## HgGeB₂O₆ (space group R3̄, #148)
r2SCAN, averaged at 300 K results
⟨mh*⟩: 2.15 mₑ

## Ba3Sc2O5Te (space group P4/mmm)
DFT-HSE06 results
calculated direct band gap: 2.70 eV
ρ_calc: 5.65 g/cm3
energy relative to the most stable decomposition products: -5 meV per atom

## KIO3 (space group R-3)
DFT-r2SCAN results
energy relative to the most stable decomposition products: 36 meV per atom

## MgNa₂SiS₄ (space group Pc, #7)
DFT-PBEsol results
formation energy: -1.11 eV/atom

## CaGa2Ge2O8 (space group P-1)
DFT-r2SCAN results
ε∞ (r2SCAN): 3.27

## RuScLiGe (space group F4̄3m, #216)
PBEsol with the coupling to phonons results
γ: 10.79 mJ/(mol K²)

## Na2PtH2 (space group I4/mmm)
DFT-r2SCAN results
formation energy: -0.38 eV/atom

## ScSr₂O₃Cl (space group I4mm, #107)
DFT-HSE06 results
calculated direct band gap: 5.63 eV

## IrTe₂ (iridium ditelluride) (space group P3̄m1, #164)
r2SCAN+rVV10 results
formation energy: -0.30 eV/atom

## TaMgON (space group P6₃mc, #186)
DFT-r2SCAN results
mean atomic volume: 10.1 Å^3/atom

## LuZnSiAs (space group P4/nmm)
DFT-r2SCAN results
formation energy: -0.54 eV/atom

## SnAg₂BaGe (space group I4mm, #107)
DFT (LDA) results
net spin moment: 0.00 μB per atom

## SnCsIF₂ (space group Cm, #8)
DFT-r2SCAN results
ρ_calc: 4.33 g/cm3
energy relative to the most stable decomposition products: 26 meV per atom
energy of cohesion: 3.53 eV/atom

## PtMnBr₆ (space group R3̄, #148)
r2SCAN+U+rVV10 results
mean atomic volume: 25.9 Å^3/atom

## BiPb₂PtK (space group Cmcm, #63), non-spin-polarized
DFT-r2SCAN results
ρ_calc: 9.13 g/cm3
energy of cohesion: 3.19 eV/atom
N(EF): 0.519 per eV per atom

## BiO(IO₃) (bismuth oxyiodate) (space group Pca2₁, #29)
DFT-r2SCAN results
static dielectric constant ε0: 30.4

## Nb₂GeB₂ (space group P6₃/mmc, #194)
anisotropic Eliashberg theory in r2SCAN results
Tc (anisotropic Eliashberg, r2SCAN): 0.4 K

## In₂Hg₂K (space group I4/mmm, #139)
anisotropic Eliashberg theory in PBEsol results
anisotropic Eliashberg Tc: 1.9 K

## Si₄OCl₄ (space group Pm, #6)
r2SCAN+D4 results
calculated band-gap energy: 1.38 eV

## rhombohedral double perovskite TaBiBa₂O₆
DFT-HSE06 results
formation energy: -2.57 eV/atom

## Ta₂PdSe₆ (space group C2/m, #12)
r2SCAN+rVV10 results
average C_abs/V of a small sphere in water (λ = 700–1350 nm): 4.4 μm² per μm³
average C_abs/V of a small sphere in water (λ = 400–700 nm): 9.7 μm² per μm³

## TiO2 (space group Cmmm)
DFT-r2SCAN results
high-frequency dielectric constant: 6.59
minimum optical vibrational frequency: -365 1/cm
frequency of the highest optical mode at the Γ point (LO–TO splitting included): 872 1/cm
largest principal refractive index: 2.70
largest principal value of Z*(Ti): 10.09 e
measured: TiO2 (rutile, P42/mnm): electronic permittivity 7.37 (weighted mean over directions)

## Zn₄TeS₃ (space group I4̄2m, #121)
DFT-r2SCAN results
high-frequency dielectric constant: 6.10
lowest zone-centre optical mode frequency: 79 1/cm
frequency of the highest optical mode at the Γ point (LO–TO splitting included): 327 1/cm
1/ε∞ − 1/ε_0: 0.0570

## BiTl₃Li (space group I4mm, #107)
r2SCAN+rVV10 results
mean atomic volume: 26.8 Å^3/atom

## Cs2CdSnF6 (space group Fm-3m)
DFT-HSE06 results
calculated band-gap energy: 4.07 eV

## Bi₂O₂CN₂ (space group Cmce, #64)
DFT-HSE06 results
calculated band-gap energy: 2.64 eV

## PdLi₂ (space group I4/mmm, #139)
DFT-r2SCAN results
mean atomic volume: 14.0 Å^3/atom
measured: PdLi2 (P6/mmm): volume 14.09 Å³/atom (diffraction)

## ThCs₂Cl₆ (space group Fm3̄m, #225)
DFT-PBEsol results
formation energy: -2.21 eV/atom
measured: ThCs2Cl6 (P-3m1): formation enthalpy -508.7 kcal/mol (298 K, solution calorimetry)

## FeSe (iron(II) selenide) (space group P4/nmm, #129)
r2SCAN, averaged at 300 K results
⟨mh*⟩: 2.10 mₑ

## PtK₂S₂ (space group Immm, #71)
r2SCAN+rVV10 results
ρ_calc: 4.74 g/cm3
energy relative to the most stable decomposition products: -120 meV per atom
energy of cohesion: 3.94 eV/atom

## Bi₃SIBr₂ (space group C2/m, #12)
r2SCAN+rVV10 results
formation energy: -0.50 eV/atom

## TaSc₂Li₅O₈ (space group C2, #5)
DFT-HSE06 results
formation energy: -2.85 eV/atom